cubic MnZrF6 by HSE06 -> crystallographic density Dx 3.072 g/cm³, mean NN distance 2.022 angstrom, lattice parameter a 8.254 angstrom, mean Zr-site bond distance (CN = 6) 2.009 angstrom [measured: density 3.177 g/cm³ (cubic, ordered ReO3 type, X-ray density), a = 8.162 Å (ordered ReO3 type, cubic, 298 K)]
HfCu4Al in F-43m by r²SCAN -> crystallographic density Dx 9.368 g/cm³, mean NN distance 2.571 angstrom, lattice parameter a 6.882 angstrom, mean Al-site bond distance (CN = 16) 2.884 angstrom
BaSrMgTe3 in Cmcm by r²SCAN -> crystallographic density Dx 4.671 g/cm³, mean NN distance 3.011 angstrom, lattice parameter a 4.680 angstrom, b-axis length 15.37 angstrom, cell parameter along the c axis 12.50 angstrom, mean Sr-site bond distance (CN = 6) 3.333 angstrom
InSnI2Br in Cm, No. 8 by HSE06 -> crystallographic density Dx 4.407 g/cm³, mean NN distance 3.048 angstrom, lattice parameter a 15.20 angstrom, b-axis length 4.590 angstrom, cell parameter along the c axis 12.98 angstrom, β (conventional cell) 109.2 degrees
Ga2Al2N3Sb in P3m1, No. 156, at 5 GPa by r²SCAN -> crystallographic density Dx 5.284 g/cm³, mean NN distance 2.002 angstrom, mean Sb-site bond distance (CN = 4) 3.001 angstrom
ordered Zn0.5Cd0.5I2 in P2221, No. 17 by r²SCAN -> crystallographic density Dx 4.596 g/cm³, mean NN distance 2.691 angstrom, lattice parameter a 6.448 angstrom, b-axis length 11.99 angstrom, cell parameter along the c axis 6.407 angstrom, mean I-site bond distance (CN = 2) 2.722 angstrom
HgBe3S3Se in R3m, No. 160 by HSE06 -> crystallographic density Dx 4.777 g/cm³, mean NN distance 2.143 angstrom, lattice parameter a 3.638 angstrom, cell parameter along the c axis 36.64 angstrom, mean Be-site bond distance (CN = 4) 2.177 angstrom
Hf6AuSn in Pm-3, No. 200 by r²SCAN -> crystallographic density Dx 13.84 g/cm³, mean NN distance 2.799 angstrom, lattice parameter a 5.500 angstrom, average distance from Hf to its 14 nearest neighbors 3.196 angstrom
KAuC2 in P42/mmc, No. 131 by HSE06 -> crystallographic density Dx 4.140 g/cm³, mean NN distance 1.932 angstrom, lattice parameter a 5.163 angstrom, cell parameter along the c axis 7.826 angstrom, mean Au-site bond distance (CN = 2) 1.965 angstrom
HfZrTiTeO5 in P1, No. 1 by r2SCAN+D3(BJ) -> crystallographic density Dx 5.677 g/cm³, mean NN distance 2.089 angstrom, lattice parameter a 5.629 angstrom, b-axis length 5.674 angstrom, cell parameter along the c axis 5.887 angstrom, mean O-site bond distance (CN = 3) 2.054 angstrom
AgBPbO4 in I-4, No. 82 by r²SCAN -> crystallographic density Dx 6.633 g/cm³, mean NN distance 1.682 angstrom, lattice parameter a 5.270 angstrom, cell parameter along the c axis 7.030 angstrom, mean Pb-site bond distance (CN = 4) 2.105 angstrom
SrAl2O4 in P21/m by r²SCAN -> crystallographic density Dx 4.395 g/cm³, mean NN distance 1.971 angstrom, lattice parameter a 5.623 angstrom, b-axis length 3.833 angstrom, cell parameter along the c axis 7.346 angstrom, β (conventional cell) 101.1 degrees
ordered Ge0.5Sn0.5Se in P4/mmm, No. 123 by r²SCAN -> crystallographic density Dx 5.844 g/cm³, mean NN distance 2.916 angstrom, lattice parameter a 4.125 angstrom, cell parameter along the c axis 5.832 angstrom, mean Ge-site bond distance (CN = 6) 2.917 angstrom
L12 TaRh3 in Pm-3m, -3.6% uniaxial strain along [110] by r²SCAN -> crystallographic density Dx 14.37 g/cm³, mean NN distance 2.634 angstrom, minimum distance from Rh to its nearest neighbors 2.634 angstrom, longest Rh–neighbour distance in the first coordination sphere 2.740 angstrom, avg. transverse strain εT 0.893 %
BeCd3Te4 in I-42m, No. 121 by r²SCAN -> crystallographic density Dx 5.633 g/cm³, mean NN distance 2.610 angstrom, lattice parameter a 6.336 angstrom, cell parameter along the c axis 12.58 angstrom, average first-shell bond length around the Te site 2.474 angstrom
NaLi2LaBi2 in P-3m1, No. 164 by r²SCAN -> crystallographic density Dx 6.345 g/cm³, mean NN distance 2.988 angstrom, lattice parameter a 4.813 angstrom, cell parameter along the c axis 7.745 angstrom, mean Bi-site bond distance (CN = 10) 3.209 angstrom
CsNa2Sc3Se6 in Cm, No. 8 by r²SCAN -> crystallographic density Dx 4.175 g/cm³, mean NN distance 2.812 angstrom, lattice parameter a 6.889 angstrom, b-axis length 11.92 angstrom, cell parameter along the c axis 7.967 angstrom, β (conventional cell) 106.7 degrees
Sr4Au2AsP in P2/m, No. 10 by HSE06 -> crystallographic density Dx 5.386 g/cm³, mean NN distance 3.118 angstrom, lattice parameter a 7.719 angstrom, b-axis length 4.568 angstrom, cell parameter along the c axis 7.913 angstrom, β (conventional cell) 110.0 degrees
BaSr3AsGe3 in Pmm2, No. 25 by r²SCAN (remark: doubtful: the k-mesh, or the interpolation on it, may be too coarse) -> crystallographic density Dx 4.754 g/cm³, mean NN distance 3.002 angstrom, lattice parameter a 4.367 angstrom, b-axis length 4.812 angstrom, cell parameter along the c axis 11.52 angstrom, mean As-site bond distance (CN = 2) 2.637 angstrom
ordered IrGa0.5Al0.5 in P4/mmm, No. 123 by r²SCAN -> crystallographic density Dx 14.63 g/cm³, mean NN distance 2.603 angstrom, lattice parameter a 3.012 angstrom, cell parameter along the c axis 6.016 angstrom, mean Ir-site bond distance (CN = 8) 2.608 angstrom
ZnHg2Cu3 in P-3m1, No. 164 by r²SCAN -> crystallographic density Dx 12.13 g/cm³, mean NN distance 2.637 angstrom, lattice parameter a 4.364 angstrom, cell parameter along the c axis 5.456 angstrom, mean Zn-site bond distance (CN = 14) 2.851 angstrom
ScAl4P3Se3 in Pmm2, No. 25 by r²SCAN -> crystallographic density Dx 3.057 g/cm³, mean NN distance 2.384 angstrom, lattice parameter a 3.900 angstrom, b-axis length 11.83 angstrom, cell parameter along the c axis 5.682 angstrom, mean Sc-site bond distance (CN = 4) 2.556 angstrom
SrCuAs in P63/mmc, No. 194 by r²SCAN -> crystallographic density Dx 5.598 g/cm³, mean NN distance 2.722 angstrom, lattice parameter a 4.250 angstrom, cell parameter along the c axis 8.575 angstrom, mean Cu-site bond distance (CN = 3) 2.454 angstrom [measured: a = 4.273 Å (X-ray diffraction)]
ZrNbWAl9 in Fmm2, No. 42 by PBEsol -> crystallographic density Dx 5.361 g/cm³, mean NN distance 2.685 angstrom, lattice parameter a 5.425 angstrom, b-axis length 8.569 angstrom, cell parameter along the c axis 16.28 angstrom, mean Zr-site bond distance (CN = 12) 2.832 angstrom
PdNiSi2 in Pmc21, No. 26 by r²SCAN -> crystallographic density Dx 6.897 g/cm³, mean NN distance 2.327 angstrom, lattice parameter a 3.380 angstrom, b-axis length 5.882 angstrom, cell parameter along the c axis 5.359 angstrom, mean Pd-site bond distance (CN = 6) 2.505 angstrom
CsNa2BiF6 in R3, No. 146 by HSE06 -> crystallographic density Dx 4.666 g/cm³, mean NN distance 2.310 angstrom, lattice parameter a 6.232 angstrom, cell parameter along the c axis 15.93 angstrom, mean Na-site bond distance (CN = 6) 2.363 angstrom
Na2YScS4 in P2/m, No. 10 by r²SCAN -> crystallographic density Dx 2.988 g/cm³, mean NN distance 2.703 angstrom, lattice parameter a 6.704 angstrom, b-axis length 3.872 angstrom, cell parameter along the c axis 6.964 angstrom, β (conventional cell) 108.7 degrees
Ga2TaNbO8 in Cmmm, No. 65 by r²SCAN -> crystallographic density Dx 6.885 g/cm³, mean NN distance 1.976 angstrom, lattice parameter a 6.473 angstrom, b-axis length 6.666 angstrom, cell parameter along the c axis 6.051 angstrom, mean Nb-site bond distance (CN = 6) 1.985 angstrom
In3P2N in I-4m2, No. 119 by r²SCAN -> crystallographic density Dx 5.307 g/cm³, mean NN distance 2.388 angstrom, lattice parameter a 3.980 angstrom, cell parameter along the c axis 16.61 angstrom, mean N-site bond distance (CN = 4) 2.261 angstrom
V4Co4Si3Ge in P-43m, No. 215 by HSE06 -> crystallographic density Dx 6.390 g/cm³, mean NN distance 2.317 angstrom, lattice parameter a 5.371 angstrom, average distance from Ge to its 4 nearest neighbors 2.352 angstrom, average distance from Si to its 4 nearest neighbors 2.317 angstrom
HfZrPt2Se4Te4 in C2/m, No. 12 by rVV10 -> crystallographic density Dx 7.869 g/cm³, mean NN distance 2.745 angstrom, lattice parameter a 24.81 angstrom, b-axis length 3.891 angstrom, cell parameter along the c axis 6.747 angstrom, β (conventional cell) 105.7 degrees
BaZn2GeGa in I4mm, No. 107 by PBEsol -> crystallographic density Dx 6.507 g/cm³, mean NN distance 2.749 angstrom, lattice parameter a 4.421 angstrom, cell parameter along the c axis 10.72 angstrom, mean Ga-site bond distance (CN = 5) 2.591 angstrom